{"formula": "ScAlO3", "sg": "R3c", "xc": "r2SCAN0", "calculated band gap [eV]": 7.78}
{"formula": "baddeleyite-type TiO2", "sg": "P21/c", "xc": "DFT-HSE06", "calculated band gap [eV]": 3.80, "measured": "TiO2 (anatase, I41/amd): band gap = 3.2 eV"}
{"formula": "Zn5S3Se2", "sg": "R3m", "case": "(11-20) surface, 7.7 Å film", "xc": "DFT-PBEsol", "calculated band gap [eV]": 2.36}
{"formula": "NiZn", "case": "slab cut parallel to the (110) plane, about 12 Å thick, with Mn for the outermost Zn", "xc": "DFT (LDA)", "calculated band gap [eV]": 0.00}
{"formula": "Bi₃SbPO₄Cl", "sg": "P1", "xc": "HSE06@PBE", "calculated band gap [eV]": 1.59}
{"formula": "LaRu₃SiSb(11-20)", "sg": "P-6m2", "case": "8.6 Å film", "xc": "DFT-PBEsol", "calculated band gap [eV]": 0.00}
{"formula": "IrCoNiSi₆", "sg": "I4mm", "xc": "DFT-PBEsol", "calculated band gap [eV]": 0.00}
{"formula": "Y2Zr2O7", "sg": "Fd-3m", "xc": "HSE06@PBE", "calculated band gap [eV]": 4.60}